First-principles data

HSEsol predicts that Y4Au2ZnGa (R-3m) has a theoretical Eg of 0.0 eV.
HSE06+D3(BJ) gives C₁₈H₁₀F₃NO₆S₄ (P1̄, no. 2) (at p = 2 GPa) (remark: doubtful: the cell isn't fully relaxed) a theoretical Eg of 1.8 eV.
evGW0@r²SCAN gives InB₄PSb₄ (I4̄, no. 82) a theoretical Eg of 1.2 eV.
B3PW91 gives GaS (R3̄m, no. 166) a theoretical Eg of 3.0 eV. As measured, GaS (3-layer polytype, R-3m) has a band gap of 2.55 eV (film, room-temperature photoluminescence).
GGA-PBEsol predicts that SiGe (P6₃mc, no. 186) has a theoretical Eg of 0.4 eV. When Si0.5Ge0.5 (alloy, amorphous) is measured, the optical gap is 1.45 eV (film, hydrogenated a-Si,Ge:H, about 50 at.% Ge, glow discharge, Tauc plot).
HSE12s predicts that YCuO₃ (R3̄c, no. 167) has a theoretical Eg of 0.0 eV.
vdW-DF-cx gives MgMn₂PbO₆ (R3, no. 146) a theoretical Eg of 0.0 eV.
r²SCAN+rVV10 predicts that BaVO₃ (Cmmm, no. 65) has a theoretical Eg of 0.0 eV.
HSE06+D3 predicts that AuCl₃ (P2₁/c, no. 14) (at p = 2 GPa) has a theoretical Eg of 2.4 eV.
LDA predicts that HfPb₂ (Cmcm, no. 63) has a theoretical Eg of 0.0 eV.
GGA-PBEsol predicts that WNi5Al4 (P4/mmm) (on the lattice of WIr5Al4) has a theoretical Eg of 0.0 eV.
GW (G0W0 from HSE06) predicts that SrTi3O7 (P21/m) (+2% uniaxial strain along [100], other dimensions held) has a theoretical Eg of 4.7 eV.
HSE06@PBE gives a sheet of Sb2SeS2 a theoretical Eg of 1.6 eV.
WC predicts that Ba₂HfO₄ (I4/mmm, no. 139) (+1% (110) biaxial strain, out-of-plane dimension fixed) has a theoretical Eg of 3.4 eV.
LDA gives HgTa₂O₆ (P4₂/mnm, no. 136) (+1.5% equibiaxial strain in (001)) a theoretical Eg of 2.3 eV.
HSE gives LiGeP (R3m, no. 160) a theoretical Eg of 0.8 eV.
PBEsol+DMFT predicts that Ti2CrCoPt2Al2 (Pmmm) has a theoretical Eg of 0.0 eV.
r²SCAN predicts that Zr₂OsSi₂ (C2/m, no. 12) has a theoretical Eg of 0.0 eV.
PBE0 predicts that FeGaAl (I4mm, no. 107) (at p = 2 GPa) has a theoretical Eg of 1.8 eV.
PBEsol+DMFT predicts that InNiF3 (Pm-3m) has a theoretical Eg of 3.5 eV.
HSE predicts that HfPtNi₂Al₄ (R3m, no. 160) (keeping the TiPtNi₂Al₄ lattice) has a theoretical Eg of 0.0 eV.
GGA-PBEsol gives W2Mo2CrN5 (P3m1) (+1.5% uniaxial strain along [0001], other dimensions held) a theoretical Eg of 0.0 eV.
PBEsol+D3 predicts that hR3-CaSi₂ has a theoretical Eg of 0.0 eV. Experimentally, it has a band gap of 0 eV (3-layer polytype, metallic, no gap).
HSE gives Ba4PtSeI2 (P2/m) a theoretical Eg of 0.0 eV.